Relaxed structures from a DFT study of interstitial Fe in MgF2 (P42/mnm)

They can include metastable forms and reference structures, such as a clean host or a free molecule. Learned potentials proposed many of the starting structures, and made any amorphous part.

A periodic cell (F52FeMg26, net moment 2 μB), relaxed in HSE06 with forces of up to 0.18 eV/Å left:
79
Lattice="9.2388 0 -3.0447 0 4.6194 -9.1341 4.6194 9.2388 0" pbc="T T T"
F 8.346 5.527 -10.66
Mg 6.966 6.967 -10.673
F 8.332 10.144 -10.662
F 10.15 8.338 -10.637
Mg 11.515 11.51 -10.626
F 10.136 12.95 -10.641
F 10.663 5.99 -9.158
F 1.262 6.2 -9.22
Fe 2.315 4.622 -9.123
Mg 9.221 4.605 -9.122
Mg 4.834 4.721 -9.105
F 6.163 6.058 -9.125
F 3.201 7.894 -9.128
F 7.85 7.871 -9.135
Mg 4.622 9.239 -9.128
Mg 9.232 9.249 -9.121
F 6.043 10.585 -9.126
F 10.629 10.627 -9.102
F 12.368 12.498 -9.107
F 7.984 12.287 -9.032
F 5.56 3.726 -7.571
F 8.362 5.558 -7.607
Mg 11.529 6.918 -7.617
Mg 2.355 6.988 -7.582
Mg 6.972 6.968 -7.577
F 5.529 8.327 -7.599
F 10.121 8.307 -7.611
F 8.319 10.109 -7.571
F 3.719 10.152 -7.593
F 12.961 10.172 -7.614
Mg 11.548 11.546 -7.594
F 3.942 5.729 -7.507
Mg 6.88 11.446 -7.544
F 5.311 12.701 -7.51
F 3.192 3.233 -6.094
F 7.836 3.224 -6.078
Mg 4.649 4.627 -6.056
Mg 9.223 4.624 -6.091
F 6.107 5.997 -6.055
F 10.636 5.993 -6.109
F 3.182 7.891 -6.05
F 7.846 7.866 -6.056
F 12.371 7.864 -6.111
Mg 4.614 9.223 -6.074
Mg 9.259 9.235 -6.073
F 10.648 10.633 -6.087
F 6.051 10.558 -6.019
Mg 2.312 2.31 -4.559
Mg 6.935 2.313 -4.571
F 0.878 3.681 -4.564
F 5.521 3.688 -4.552
F 10.163 3.751 -4.594
F 3.738 5.562 -4.561
F 8.36 5.553 -4.556
Mg 11.509 6.892 -4.589
F 5.505 8.297 -4.559
F 10.119 8.301 -4.557
F 12.924 10.133 -4.592
F 8.365 10.179 -4.557
Mg 6.952 6.942 -4.549
F 6.113 1.362 -3.057
F 7.853 3.232 -3.062
F 3.193 3.302 -3.102
F 6.063 5.967 -3.07
Mg 13.65 9.132 -3.06
Mg 4.593 9.232 -3.064
F 1.43 1.388 -3.026
Mg 4.63 4.637 -3.046
Mg 9.247 4.612 -3.044
F 10.632 5.988 -3.031
F 12.318 7.799 -3.039
F 7.818 7.871 -3.007
Mg 9.26 9.256 -3.043
F 3.929 1.154 -1.607
Mg 2.365 2.415 -1.579
F 5.297 8.125 -1.618
F 5.525 3.706 -1.527
F 3.714 5.534 -1.521
Mg 6.887 6.875 -1.537

A periodic cell (F52FeMg26, charge -1, net moment 3 μB), relaxed in HSE06:
79
Lattice="9.2388 0 -3.0447 0 4.6194 -9.1341 4.6194 9.2388 0" pbc="T T T"
F 10.374 13.223 -10.819
F 8.342 5.436 -10.654
Mg 6.976 6.875 -10.651
F 10.229 8.35 -10.68
F 8.26 9.986 -10.71
Mg 11.452 11.615 -10.725
F 9.97 11.319 -9.48
Mg 4.726 4.43 -9.164
F 10.625 5.93 -9.151
F 3.253 7.801 -9.181
F 7.977 7.785 -9.199
Mg 9.262 4.535 -9.134
F 6.115 5.936 -9.104
F 1.435 5.977 -9.096
Mg 4.659 9.169 -9.125
Mg 9.437 9.35 -9.144
F 6.052 10.565 -9.139
F 12.492 12.31 -9.133
F 7.758 12.454 -9.111
Mg 4.666 13.802 -9.119
F 11.439 9.832 -8.677
F 5.703 8.247 -7.752
F 3.689 10.273 -7.805
Mg 7.106 6.91 -7.675
F 3.77 5.364 -7.648
F 8.389 5.444 -7.612
Mg 2.359 6.91 -7.58
F 10.023 8.155 -7.559
F 8.373 10.108 -7.601
Mg 6.92 11.457 -7.611
Mg 11.543 11.473 -7.578
F 5.523 12.861 -7.599
F 5.61 3.666 -7.533
F 13.257 10.435 -7.284
F 3.214 3.096 -6.075
F 7.817 3.257 -6.051
Mg 4.618 4.457 -6.071
Mg 9.298 4.559 -6.085
F 6.13 5.92 -6.07
F 10.694 5.956 -6.1
Fe 4.502 7.277 -6.119
F 7.874 7.763 -6.059
Mg 9.256 9.17 -6.093
F 5.928 10.608 -6.103
F 10.659 10.578 -6.056
Mg 4.114 9.695 -6.019
Mg 7.001 2.265 -4.572
F 0.933 3.631 -4.553
F 5.571 3.643 -4.559
F 10.191 3.634 -4.576
F 8.404 5.469 -4.564
Mg 2.336 6.947 -4.611
Mg 11.579 6.881 -4.588
F 10.159 8.295 -4.57
F 8.315 10.08 -4.604
Mg 2.275 2.201 -4.55
F 3.724 5.378 -4.536
Mg 7.062 6.871 -4.502
F 13.023 10.112 -4.535
F 5.7 8.236 -4.399
F 6.016 1.455 -3.095
F 3.261 3.126 -3.052
F 7.91 3.133 -3.052
F 10.615 6.011 -3.091
F 12.474 7.827 -3.104
Mg 9.254 9.282 -3.078
F 1.553 1.272 -2.959
Mg 4.662 4.532 -3.028
Mg 9.275 4.547 -3.045
F 6.075 5.939 -3.046
F 3.227 7.837 -3.005
F 7.965 7.761 -2.97
Mg 4.715 9.147 -2.989
F 3.765 0.846 -1.481
Mg 2.374 2.238 -1.491
F 5.569 3.643 -1.523
F 3.75 5.471 -1.54
Mg 6.976 6.842 -1.501
F 5.567 8.236 -1.477

A periodic cell (F52FeMg26, charge -2, net moment 2 μB), relaxed in HSE06:
79
Lattice="9.2388 0 -3.0447 0 4.6194 -9.1341 4.6194 9.2388 0" pbc="T T T"
F 8.284 5.649 -10.666
Mg 6.869 7.008 -10.682
F 10.116 8.465 -10.681
F 8.262 10.178 -10.577
Mg 11.555 11.63 -10.636
F 10.065 12.985 -10.634
Mg 9.207 4.769 -9.196
F 10.584 6.225 -9.171
F 10.517 10.748 -9.201
F 7.775 3.35 -9.135
Mg 4.558 4.736 -9.147
F 1.386 6.077 -9.064
F 6.015 6.073 -9.139
F 3.242 7.889 -9.143
F 7.833 7.864 -9.128
Mg 4.598 9.29 -9.098
Mg 9.218 9.261 -9.136
F 7.811 12.527 -9.081
F 6.078 10.594 -9.034
F 12.714 10.226 -7.827
F 5.445 3.792 -7.655
Mg 11.394 11.611 -7.68
F 0.876 3.801 -7.615
F 3.661 5.609 -7.595
F 8.357 5.564 -7.613
Mg 6.934 6.946 -7.622
Mg 11.575 7.031 -7.621
Mg 2.279 7.069 -7.649
F 5.522 8.345 -7.609
F 10.188 8.439 -7.613
F 3.742 10.232 -7.584
F 8.323 10.187 -7.618
Mg 6.912 11.627 -7.563
F 7.725 3.193 -6.18
Mg 9.483 4.529 -6.154
F 6.038 5.984 -6.175
Fe 9.296 1.817 -6.097
F 3.263 3.218 -6.07
Mg 4.569 4.679 -6.102
F 10.671 6.14 -6.073
F 7.924 7.825 -6.148
F 3.215 7.911 -6.126
Mg 9.235 9.306 -6.091
F 6.025 10.672 -6.141
F 10.5 10.794 -6.105
Mg 4.636 9.301 -6.039
F 1.095 4.004 -4.84
F 8.18 5.19 -4.848
F 5.608 8.087 -4.814
F 5.512 3.846 -4.572
F 3.709 5.613 -4.588
Mg 7.118 6.796 -4.648
Mg 11.62 7.069 -4.552
F 10.313 8.542 -4.646
F 8.267 10.1 -4.573
Mg 2.203 2.319 -4.462
Mg 6.781 2.397 -4.517
F 8.108 1.041 -4.39
F 10.273 3.977 -4.357
F 8.705 7.037 -3.518
Mg 9.183 0.132 -3.068
F 3.348 3.292 -3.054
Mg 9.178 4.928 -3.094
F 6.075 6.1 -3.053
F 3.373 7.817 -3.084
Mg 9.084 9.114 -3.054
F 5.871 1.492 -3.003
F 7.76 3.355 -3.02
Mg 4.621 4.72 -3.034
F 10.85 6.042 -3.011
F 12.37 8.001 -2.955
Mg 5.264 8.732 -3.017
F 7.168 8.424 -2.665
Mg 2.203 2.352 -1.612
F 3.738 1.046 -1.487
F 5.546 3.83 -1.496
F 3.772 5.639 -1.504
Mg 6.916 6.935 -1.416
F 5.285 8.014 -1.202

A periodic cell (F52FeMg26, charge +4, net moment 4 μB), relaxed in HSE06:
79
Lattice="9.2388 0 -3.0447 0 4.6194 -9.1341 4.6194 9.2388 0" pbc="T T T"
F 10.477 13.098 -10.787
F 10.199 8.455 -10.692
Mg 11.538 11.277 -10.693
Mg 6.944 7.202 -10.607
F 8.283 10.024 -10.607
F 8.005 5.38 -10.512
Mg 9.431 4.627 -9.218
F 10.611 6.155 -9.216
F 12.479 12.396 -9.188
Fe 2.312 4.62 -9.127
Mg 6.534 4.591 -9.077
F 1.335 6.072 -9.122
F 5.92 6.34 -9.128
F 3.256 7.779 -9.143
F 7.977 7.809 -9.09
Mg 4.622 9.239 -9.127
Mg 9.307 9.211 -9.082
F 5.988 10.7 -9.112
F 10.572 10.703 -9.121
F 7.908 12.407 -9.132
F 3.346 5.368 -7.859
F 8.081 5.379 -7.829
F 1.222 3.816 -7.727
F 5.662 3.743 -7.624
Mg 6.97 7.104 -7.559
F 10.296 8.406 -7.562
F 5.662 8.513 -7.58
F 3.639 9.943 -7.559
F 8.349 10.036 -7.563
F 12.897 10.051 -7.585
Mg 2.365 7.218 -7.514
Mg 6.929 11.277 -7.495
Mg 11.532 11.383 -7.545
F 7.891 3.17 -6.168
Mg 9.162 4.651 -6.156
F 5.919 6.111 -6.186
F 3.27 3.133 -6.149
Mg 4.652 4.564 -6.119
F 10.508 6.098 -6.143
F 3.381 7.749 -6.019
F 7.974 7.762 -6.022
Mg 4.672 9.207 -6.01
Mg 9.32 9.209 -6.01
F 5.902 10.72 -6.008
F 10.591 10.69 -5.997
F 3.623 5.443 -4.653
Mg 2.312 2.31 -4.56
Mg 6.95 2.477 -4.62
F 0.966 3.806 -4.599
F 5.585 3.808 -4.58
F 10.133 3.823 -4.603
F 8.186 5.453 -4.603
Mg 11.511 6.756 -4.606
Mg 6.882 6.924 -4.59
Mg 2.361 6.935 -4.531
F 5.62 8.416 -4.467
F 8.277 10.054 -4.521
F 12.82 10.116 -4.541
F 10.4 8.48 -4.337
F 3.342 3.139 -3.113
Mg 9.175 4.648 -3.083
Mg 4.572 4.652 -3.11
F 10.505 6.05 -3.075
F 5.862 6.11 -3.101
Mg 11.948 9.268 -3.088
F 1.353 1.488 -2.971
F 6.003 1.464 -2.977
F 7.91 3.156 -3.044
F 12.562 7.519 -3.037
Mg 4.591 9.296 -3.002
F 3.324 7.748 -2.934
F 7.871 7.705 -2.949
Mg 9.051 9.233 -2.946
Mg 2.315 2.582 -1.625
F 5.605 3.917 -1.561
Mg 6.879 6.641 -1.607
F 3.582 5.347 -1.54
F 3.402 0.804 -1.394
F 5.897 8.492 -1.261

A periodic cell (F52FeMg26, net moment 4 μB), relaxed in HSE06:
79
Lattice="9.2388 0 -3.0447 0 4.6194 -9.1341 4.6194 9.2388 0" pbc="T T T"
Mg 6.93 6.976 -10.654
F 8.29 10.053 -10.707
F 10.228 12.965 -10.698
F 8.255 5.515 -10.603
F 10.191 8.426 -10.592
Mg 11.552 11.503 -10.645
Fe 2.312 4.619 -9.127
Mg 4.867 4.568 -9.117
Mg 9.224 4.614 -9.116
F 10.631 6.025 -9.145
F 6.077 6.057 -9.117
F 1.037 6.401 -9.142
F 3.209 7.855 -9.133
F 7.852 7.853 -9.127
Mg 4.622 9.24 -9.127
Mg 9.218 9.283 -9.111
F 6.035 10.624 -9.122
F 10.639 10.654 -9.104
F 8.213 12.076 -9.113
F 12.434 12.455 -9.115
F 8.325 5.535 -7.609
F 3.813 5.614 -7.575
Mg 11.539 6.933 -7.614
Mg 2.29 7.008 -7.588
Mg 6.954 6.958 -7.587
F 5.544 8.34 -7.606
F 10.158 8.338 -7.612
F 3.721 10.135 -7.599
F 12.959 10.138 -7.613
Mg 6.95 11.476 -7.575
Mg 11.575 11.529 -7.588
F 5.421 12.86 -7.573
F 5.622 3.741 -7.535
F 8.286 10.05 -7.539
F 3.227 3.221 -6.088
F 7.862 3.208 -6.075
Mg 4.632 4.638 -6.065
Mg 9.221 4.643 -6.097
F 6.041 6.034 -6.067
F 10.615 6.04 -6.109
F 3.226 7.848 -6.066
F 7.867 7.819 -6.056
Mg 4.633 9.224 -6.079
Mg 9.261 9.216 -6.068
F 6.023 10.621 -6.056
F 10.62 10.651 -6.09
Mg 2.312 2.31 -4.56
Mg 6.906 2.331 -4.577
F 0.905 3.712 -4.563
F 5.523 3.723 -4.552
F 10.195 3.81 -4.626
F 3.7 5.534 -4.561
F 8.324 5.52 -4.553
Mg 6.943 6.927 -4.55
Mg 11.527 6.902 -4.579
F 5.542 8.325 -4.559
F 10.156 8.324 -4.556
F 8.338 10.147 -4.557
F 12.861 10.12 -4.628
F 3.221 3.239 -3.065
F 7.844 3.205 -3.062
Mg 9.263 4.577 -3.053
F 6.017 6.011 -3.054
F 3.201 7.827 -3.054
Mg 4.61 9.223 -3.056
Mg 8.997 0.05 -3.048
F 1.397 1.4 -3.031
F 6.046 1.406 -3.049
Mg 4.61 4.635 -3.041
F 10.63 6.007 -3.039
F 7.852 7.835 -3.021
F 12.405 7.802 -3.048
Mg 9.257 9.246 -3.049
F 3.818 0.997 -1.544
Mg 2.293 2.385 -1.545
F 5.523 3.724 -1.522
F 3.699 5.52 -1.514
Mg 6.954 6.852 -1.533
F 5.428 8.245 -1.549

A periodic cell (F52FeMg26, charge +3, net moment 5 μB), relaxed in DD-RSH-CAM:
79
Lattice="9.2388 0 -3.0447 0 4.6194 -9.1341 4.6194 9.2388 0" pbc="T T T"
F 10.491 13.108 -10.785
F 10.197 8.463 -10.664
Mg 11.539 11.264 -10.692
Mg 6.943 7.215 -10.607
F 8.285 10.016 -10.636
F 7.991 5.371 -10.514
Mg 9.45 4.641 -9.238
F 10.597 6.168 -9.184
F 12.456 12.402 -9.189
Fe 2.312 4.621 -9.127
Mg 6.548 4.578 -9.072
F 1.395 6.242 -9.124
F 5.998 6.327 -9.127
F 3.26 7.849 -9.149
F 7.947 7.846 -9.09
Mg 4.622 9.239 -9.127
Mg 9.297 9.228 -9.084
F 5.983 10.63 -9.106
F 10.621 10.673 -9.107
F 7.848 12.237 -9.131
F 8.105 5.379 -7.845
F 1.223 3.834 -7.712
F 3.392 5.413 -7.727
F 5.715 3.746 -7.61
Mg 6.966 7.105 -7.553
Mg 2.348 7.172 -7.554
F 5.611 8.455 -7.57
F 3.692 10.004 -7.554
F 10.251 8.397 -7.548
F 8.355 10.023 -7.547
F 12.956 10.063 -7.549
Mg 6.964 11.305 -7.537
Mg 11.569 11.374 -7.537
Mg 4.595 4.616 -6.175
Mg 9.178 4.636 -6.159
F 5.966 6.097 -6.172
F 3.263 3.126 -6.127
F 7.881 3.175 -6.147
F 10.534 6.082 -6.149
F 3.304 7.814 -6.039
F 7.948 7.778 -6.016
Mg 4.673 9.206 -6.006
Mg 9.304 9.223 -6.006
F 5.975 10.673 -6.029
F 10.601 10.685 -6.018
Mg 2.312 2.31 -4.56
Mg 6.913 2.485 -4.628
F 0.932 3.791 -4.624
F 5.526 3.796 -4.616
F 10.127 3.837 -4.618
F 3.65 5.492 -4.644
F 8.231 5.462 -4.617
Mg 11.516 6.755 -4.612
Mg 6.892 6.9 -4.575
F 12.767 10.114 -4.555
Mg 2.352 6.96 -4.545
F 5.593 8.368 -4.476
F 8.311 10.068 -4.496
F 10.377 8.481 -4.32
F 3.268 3.186 -3.091
F 7.861 3.186 -3.059
Mg 9.185 4.631 -3.081
Mg 4.57 4.654 -3.115
F 5.939 6.045 -3.081
F 10.535 6.014 -3.075
Mg 11.934 9.282 -3.093
F 1.361 1.495 -2.993
F 6.026 1.457 -2.976
F 12.484 7.532 -3.038
F 7.886 7.692 -2.981
F 3.277 7.762 -2.948
Mg 4.648 9.243 -2.945
Mg 9.032 9.219 -2.927
Mg 2.279 2.554 -1.583
F 5.551 3.855 -1.566
Mg 6.895 6.687 -1.566
F 3.632 5.405 -1.55
F 3.4 0.787 -1.408
F 5.851 8.447 -1.393

A periodic cell (F52FeMg26, charge +2, net moment 4 μB), relaxed in DD-RSH-CAM:
79
Lattice="9.2388 0 -3.0447 0 4.6194 -9.1341 4.6194 9.2388 0" pbc="T T T"
F 10.163 8.356 -10.691
F 8.301 10.076 -10.681
Mg 11.545 11.487 -10.689
F 8.336 5.444 -10.648
Mg 6.92 6.905 -10.636
F 10.194 12.921 -10.602
F 3.263 7.822 -9.183
F 7.919 7.765 -9.165
Mg 4.617 9.246 -9.181
Mg 9.249 9.21 -9.174
F 10.644 10.566 -9.193
F 5.992 10.652 -9.151
Mg 0.089 4.595 -9.11
Mg 4.616 4.574 -9.096
Mg 9.048 4.58 -9.116
F 10.647 6.046 -9.11
F 1.41 6.059 -9.129
F 12.512 12.307 -9.127
F 7.869 12.354 -9.075
F 6.036 6.032 -9.047
F 5.7 3.622 -7.711
Mg 2.323 7.062 -7.696
F 5.585 8.422 -7.658
Mg 11.57 11.31 -7.698
F 3.536 5.443 -7.598
Mg 6.977 7.101 -7.641
F 10.22 8.383 -7.625
F 8.338 10.014 -7.621
F 12.962 10.024 -7.596
F 3.685 10.071 -7.629
Mg 6.949 11.347 -7.634
F 8.225 5.399 -7.525
Mg 11.604 7.068 -7.548
F 1.154 3.834 -7.399
F 3.25 2.931 -6.072
F 7.854 3.165 -6.126
Fe 6.373 4.493 -6.079
Mg 9.432 4.642 -6.102
Mg 2.684 4.656 -6.105
F 10.655 6.105 -6.098
F 6.032 6.333 -6.093
F 3.244 7.793 -6.107
F 7.956 7.825 -6.092
Mg 4.631 9.2 -6.111
Mg 9.316 9.213 -6.066
F 5.991 10.595 -6.08
F 10.697 10.626 -6.067
F 1.105 3.846 -4.704
F 8.195 5.399 -4.694
F 10.183 3.73 -4.595
F 3.537 5.433 -4.595
F 5.615 8.409 -4.551
Mg 2.354 2.091 -4.536
Mg 6.986 2.087 -4.452
Mg 11.617 6.926 -4.538
Mg 7.008 7.075 -4.529
F 10.248 8.345 -4.543
F 8.361 10.003 -4.522
F 13.006 10.049 -4.542
F 5.708 3.621 -4.445
F 3.241 3.136 -3.096
Mg 4.63 4.588 -3.078
Mg 9.213 4.585 -3.069
F 10.612 6.023 -3.092
F 6.02 6.052 -3.122
F 6.046 1.325 -2.968
F 1.383 1.414 -3.024
F 7.897 3.104 -3.038
F 3.303 7.812 -3.008
F 7.922 7.769 -3.001
F 12.562 7.771 -2.996
Mg 4.689 9.19 -3.011
Mg 9.302 9.165 -2.984
F 3.715 5.486 -1.57
F 3.727 0.843 -1.494
Mg 2.358 2.277 -1.531
F 5.56 3.715 -1.537
Mg 6.95 6.886 -1.521
F 5.614 8.331 -1.489

A periodic cell (F52FeMg26, charge +1, net moment 3 μB), relaxed in DD-RSH-CAM:
79
Lattice="9.2388 0 -3.0447 0 4.6194 -9.1341 4.6194 9.2388 0" pbc="T T T"
Mg 6.921 6.99 -10.652
F 8.298 10.07 -10.671
F 10.194 12.967 -10.684
F 8.263 5.517 -10.615
F 10.159 8.413 -10.628
Mg 11.536 11.494 -10.647
F 10.641 6.045 -9.165
Fe 2.299 4.623 -9.127
Mg 4.884 4.581 -9.127
Mg 9.23 4.631 -9.117
F 6.054 6.069 -9.125
F 1.167 6.287 -9.128
F 3.2 7.823 -9.131
F 7.84 7.848 -9.128
Mg 4.609 9.242 -9.127
Mg 9.236 9.248 -9.11
F 6.018 10.661 -9.123
F 10.625 10.667 -9.109
F 8.051 12.197 -9.127
F 12.448 12.447 -9.141
F 0.907 3.752 -7.668
F 3.686 5.493 -7.671
F 5.582 3.74 -7.567
F 8.319 5.532 -7.618
Mg 11.543 6.929 -7.597
Mg 6.949 6.967 -7.594
Mg 2.282 7.057 -7.566
F 10.16 8.337 -7.604
F 5.531 8.361 -7.609
F 3.702 10.117 -7.601
F 8.316 10.068 -7.568
F 12.954 10.133 -7.604
Mg 6.945 11.421 -7.564
Mg 11.573 11.53 -7.591
F 3.198 3.2 -6.119
F 7.833 3.21 -6.079
Mg 4.61 4.624 -6.075
Mg 9.201 4.647 -6.099
F 10.618 6.039 -6.1
F 5.993 6.053 -6.099
F 3.228 7.832 -6.067
F 7.839 7.826 -6.065
Mg 4.623 9.229 -6.071
Mg 9.255 9.218 -6.066
F 6.006 10.643 -6.065
F 10.623 10.654 -6.086
Mg 2.299 2.313 -4.56
Mg 6.884 2.335 -4.574
F 0.897 3.726 -4.57
F 5.502 3.732 -4.561
F 10.141 3.797 -4.598
F 3.689 5.516 -4.576
F 8.297 5.527 -4.561
Mg 6.914 6.936 -4.568
Mg 11.508 6.898 -4.571
F 8.321 10.138 -4.55
F 12.875 10.124 -4.598
F 5.529 8.349 -4.545
F 10.137 8.332 -4.547
F 3.212 3.222 -3.056
F 7.832 3.198 -3.056
Mg 9.221 4.616 -3.055
F 5.99 6.032 -3.053
Mg 8.954 0.045 -3.038
F 1.4 1.425 -3.001
F 6.008 1.417 -3.024
Mg 4.595 4.635 -3.05
F 10.617 6.016 -3.037
F 3.225 7.811 -3.021
F 7.816 7.82 -3
F 12.403 7.795 -3.04
Mg 4.607 9.241 -3.045
Mg 9.226 9.233 -3.048
Mg 2.273 2.443 -1.556
Mg 6.936 6.807 -1.555
F 3.691 0.874 -1.453
F 5.516 3.748 -1.52
F 3.687 5.504 -1.511
F 5.532 8.371 -1.449

A periodic cell (F52FeMg26, net moment 2 μB), relaxed in DD-RSH-CAM with forces of up to 0.12 eV/Å left:
79
Lattice="9.2388 0 -3.0447 0 4.6194 -9.1341 4.6194 9.2388 0" pbc="T T T"
Mg 6.953 6.977 -10.665
F 8.313 10.087 -10.685
F 10.189 12.964 -10.664
F 8.297 5.511 -10.641
F 10.166 8.403 -10.612
Mg 11.532 11.499 -10.635
F 1.206 6.339 -9.156
Fe 2.316 4.625 -9.126
Mg 4.891 4.643 -9.107
Mg 9.224 4.613 -9.12
F 10.652 6.031 -9.145
F 6.134 6.067 -9.121
F 3.212 7.881 -9.129
F 7.846 7.864 -9.132
Mg 4.624 9.241 -9.128
Mg 9.227 9.264 -9.112
F 6.04 10.598 -9.124
F 10.636 10.647 -9.103
F 8.061 12.157 -9.083
F 12.396 12.463 -9.111
F 5.591 3.734 -7.556
F 8.348 5.544 -7.609
F 3.883 5.644 -7.557
Mg 11.533 6.928 -7.614
Mg 2.32 7.027 -7.578
Mg 6.97 6.969 -7.582
F 5.53 8.335 -7.6
F 10.135 8.327 -7.607
F 3.72 10.134 -7.595
F 8.317 10.075 -7.551
F 12.967 10.147 -7.612
Mg 6.928 11.459 -7.558
Mg 11.568 11.533 -7.589
F 5.369 12.801 -7.533
F 3.218 3.207 -6.076
F 7.84 3.211 -6.075
Mg 4.641 4.637 -6.061
Mg 9.221 4.633 -6.098
F 6.078 6.029 -6.067
F 10.631 6.019 -6.108
F 7.849 7.841 -6.059
F 3.205 7.869 -6.059
Mg 4.629 9.229 -6.077
Mg 9.261 9.226 -6.066
F 10.643 10.647 -6.089
F 6.043 10.596 -6.044
Mg 2.312 2.311 -4.56
Mg 6.915 2.325 -4.574
F 0.887 3.709 -4.566
F 5.515 3.713 -4.555
F 10.164 3.788 -4.611
F 3.724 5.541 -4.56
F 8.343 5.532 -4.561
Mg 6.946 6.931 -4.553
Mg 11.512 6.891 -4.585
F 5.517 8.318 -4.563
F 10.132 8.316 -4.556
F 12.894 10.126 -4.603
F 8.357 10.152 -4.553
F 6.081 1.397 -3.051
F 7.847 3.214 -3.061
F 3.205 3.26 -3.075
Mg 9.25 4.603 -3.052
F 6.041 5.988 -3.063
F 3.154 7.834 -3.06
Mg 4.598 9.223 -3.061
Mg 13.605 9.2 -3.06
F 1.405 1.416 -3.044
Mg 4.617 4.631 -3.044
F 10.636 5.996 -3.034
F 7.831 7.83 -3.025
F 12.348 7.788 -3.043
Mg 9.255 9.247 -3.044
F 3.872 1.047 -1.564
Mg 2.315 2.403 -1.562
F 5.332 8.188 -1.589
F 5.526 3.723 -1.526
F 3.712 5.522 -1.521
Mg 6.918 6.849 -1.541

A periodic cell (F52FeMg26, net moment 4 μB), relaxed in DD-RSH-CAM:
79
Lattice="9.2388 0 -3.0447 0 4.6194 -9.1341 4.6194 9.2388 0" pbc="T T T"
F 8.295 5.483 -10.656
Mg 6.956 6.954 -10.661
F 8.287 10.113 -10.679
F 10.235 12.96 -10.706
F 10.172 8.495 -10.583
Mg 11.541 11.479 -10.637
F 10.642 6.058 -9.168
Mg 4.913 4.535 -9.117
Mg 9.216 4.618 -9.111
Fe 2.314 4.669 -9.144
F 6.101 6.038 -9.122
F 1.257 6.541 -9.1
F 7.848 7.848 -9.135
F 3.282 7.883 -9.128
Mg 4.658 9.259 -9.139
Mg 9.197 9.304 -9.104
F 6.071 10.622 -9.113
F 10.635 10.665 -9.089
F 8.238 12.198 -9.062
F 12.39 12.464 -9.102
F 3.736 5.508 -7.665
F 8.328 5.535 -7.611
Mg 11.516 6.929 -7.623
Mg 6.957 6.963 -7.596
Mg 2.291 7.114 -7.576
F 5.549 8.349 -7.609
F 10.123 8.342 -7.622
F 3.729 10.123 -7.595
F 12.968 10.143 -7.621
Mg 6.937 11.487 -7.56
Mg 11.575 11.528 -7.577
F 5.63 3.751 -7.516
F 8.307 10.085 -7.538
F 5.405 12.775 -7.421
F 3.223 3.21 -6.077
F 7.861 3.191 -6.064
Mg 4.62 4.635 -6.074
Mg 9.21 4.644 -6.098
F 10.611 6.033 -6.116
F 6.011 6.055 -6.096
F 3.238 7.847 -6.068
F 7.848 7.824 -6.067
F 12.352 7.85 -6.133
Mg 4.652 9.233 -6.08
Mg 9.257 9.219 -6.063
F 10.647 10.638 -6.077
F 6.062 10.594 -6.033
Mg 6.922 2.312 -4.561
F 5.522 3.714 -4.573
F 10.168 3.845 -4.617
F 3.703 5.524 -4.57
F 8.315 5.53 -4.574
Mg 6.927 6.932 -4.563
Mg 11.518 6.891 -4.595
F 5.526 8.331 -4.573
F 12.899 10.102 -4.578
Mg 2.309 2.308 -4.549
F 0.901 3.726 -4.547
F 10.139 8.327 -4.547
F 8.347 10.142 -4.54
F 3.234 3.226 -3.054
F 7.844 3.21 -3.053
Mg 4.636 4.624 -3.056
F 6.062 5.96 -3.094
Mg 13.647 9.128 -3.061
Mg 4.584 9.221 -3.069
F 1.409 1.427 -3.008
F 6.029 1.417 -3.034
Mg 9.224 4.624 -3.046
F 10.619 6.008 -3.047
F 12.381 7.738 -3.044
F 7.832 7.833 -3.029
Mg 9.245 9.237 -3.035
F 5.286 8.061 -1.734
F 3.789 0.908 -1.451
Mg 2.289 2.465 -1.537
F 5.544 3.726 -1.526
F 3.717 5.509 -1.538
Mg 6.897 6.888 -1.547

A periodic cell (F52FeMg26, charge -2, net moment 2 μB), relaxed in DD-RSH-CAM:
79
Lattice="9.2388 0 -3.0447 0 4.6194 -9.1341 4.6194 9.2388 0" pbc="T T T"
F 8.288 5.652 -10.658
Mg 6.869 7.016 -10.689
F 10.119 8.483 -10.66
F 8.27 10.193 -10.579
Mg 11.557 11.643 -10.635
F 10.037 12.994 -10.649
F 7.745 3.369 -9.154
Mg 9.205 4.774 -9.199
F 10.593 6.236 -9.179
F 10.517 10.761 -9.2
Mg 4.558 4.737 -9.149
F 1.393 6.101 -9.053
F 6.012 6.088 -9.149
F 3.255 7.886 -9.114
F 7.826 7.87 -9.136
Mg 4.61 9.29 -9.096
Mg 9.218 9.27 -9.135
F 7.81 12.516 -9.061
F 6.081 10.602 -9.025
F 12.738 10.299 -7.906
F 5.433 3.797 -7.66
Mg 11.378 11.616 -7.683
F 0.869 3.811 -7.614
F 3.671 5.607 -7.595
F 8.359 5.56 -7.639
Mg 6.939 6.944 -7.642
Mg 11.567 7.008 -7.626
Mg 2.277 7.078 -7.634
F 5.526 8.356 -7.608
F 10.181 8.428 -7.619
F 3.746 10.224 -7.603
F 8.327 10.17 -7.614
Mg 6.912 11.625 -7.562
F 7.662 3.133 -6.163
Mg 9.503 4.522 -6.153
F 6.049 5.975 -6.201
F 7.923 7.802 -6.169
Fe 9.294 1.784 -6.1
F 3.269 3.213 -6.083
Mg 4.575 4.681 -6.11
F 10.679 6.126 -6.077
F 3.221 7.907 -6.106
Mg 4.643 9.305 -6.051
Mg 9.234 9.285 -6.093
F 6.036 10.688 -6.141
F 10.493 10.758 -6.107
F 1.115 4.027 -4.871
F 8.206 5.17 -4.87
F 5.64 8.076 -4.832
Mg 7.122 6.754 -4.698
F 5.5 3.857 -4.573
F 3.712 5.596 -4.599
F 10.288 8.51 -4.645
F 8.279 10.079 -4.577
Mg 2.24 2.355 -4.491
Mg 6.762 2.4 -4.513
Mg 11.607 7.049 -4.544
F 8.133 1.114 -4.315
F 10.311 4.014 -4.301
F 8.651 7.018 -3.559
Mg 9.185 0.136 -3.053
Mg 9.18 4.951 -3.094
F 6.043 6.144 -3.053
F 3.372 7.742 -3.076
Mg 9.051 9.105 -3.051
F 5.874 1.512 -3.002
F 3.357 3.297 -3.05
F 7.714 3.387 -3.01
Mg 4.622 4.723 -3.031
F 10.817 6.1 -2.996
F 12.374 7.995 -2.966
Mg 5.277 8.591 -3.023
F 7.178 8.394 -2.613
Mg 2.235 2.402 -1.567
F 3.73 1.042 -1.469
F 5.54 3.844 -1.491
F 3.765 5.618 -1.494
Mg 6.919 6.934 -1.381
F 5.302 8.026 -1.18
